First-principles data

According to r²SCAN, Ti4InC (space group Cmcm, #63) has a d ln μ/d ln V of the magnetic moment μ of 2.36 and a K of 130 GPa.
According to r²SCAN, FeCuZn6 (space group P4/mmm, #123) has a d ln μ/d ln V of the magnetic moment μ of 0.88 and a K of 116 GPa.
At the r²SCAN level, Ba2Co5P4 (space group C2/m) shows a d ln μ/d ln V of the magnetic moment μ of 6.66 and a K of 89.1 GPa.
At the r²SCAN level, CoRhSi (space group P4/nmm, #129) shows a d ln μ/d ln V of the magnetic moment μ of 1.24 and a K of 217 GPa.
At the r²SCAN level, Sc4FeGa12 (space group Im-3m, #229) shows a d ln μ/d ln V of the magnetic moment μ of 1.41 and a K of 91.9 GPa.
At the r²SCAN level, Mn2CoB2 (space group Cmmm, #65) shows a d ln μ/d ln V of the magnetic moment μ of 0.76 and a K of 215 GPa.
According to r²SCAN, Mn2TaGa (space group P4/mmm) has a d ln μ/d ln V of the magnetic moment μ of 1.54 and a K of 132 GPa.
According to r²SCAN, Co2MoAl (space group P4/mmm, #123) has a d ln μ/d ln V of the magnetic moment μ of 3.52 and a K of 165 GPa.
According to r²SCAN, Sc6FeSn2 (space group P-62m) has a d ln μ/d ln V of the magnetic moment μ of 0.93 and a K of 71.9 GPa.
At the r²SCAN level, VMn4Ru (space group C2, #5) shows a d ln μ/d ln V of the magnetic moment μ of 1.41 and a K of 98.8 GPa.
At the r²SCAN level, MnRh4Al3 (space group I4/mmm, #139) shows a d ln μ/d ln V of the magnetic moment μ of 0.30 and a K of 205 GPa.
At the r²SCAN level, Mo3S4 (space group P-1, #2) shows a d ln μ/d ln V of the magnetic moment μ of 4.48 and a K of 125 GPa.
At the r2SCAN+U level, NaFeGe2O6 (space group C2/c) shows a d ln μ/d ln V of the magnetic moment μ of 0.04 and a K of 85.3 GPa.
According to r2SCAN+U, Ba4Fe3O10 (space group I4/mmm, #139) has a d ln μ/d ln V of the magnetic moment μ of 0.21 and a K of 121 GPa.
At the r²SCAN level, CeCoIn5 (space group P4/mmm, #123) shows a d ln μ/d ln V of the magnetic moment μ of 2.86 and a K of 65.3 GPa. Measurements on it find a bulk modulus of 78.2 GPa (tetragonal HoCoGa5 type, powder, 295 K, high-pressure x-ray diffraction).
According to r²SCAN, Ca2Co2As2N (space group C2/m, #12) has a d ln μ/d ln V of the magnetic moment μ of 1.76 and a K of 69.9 GPa.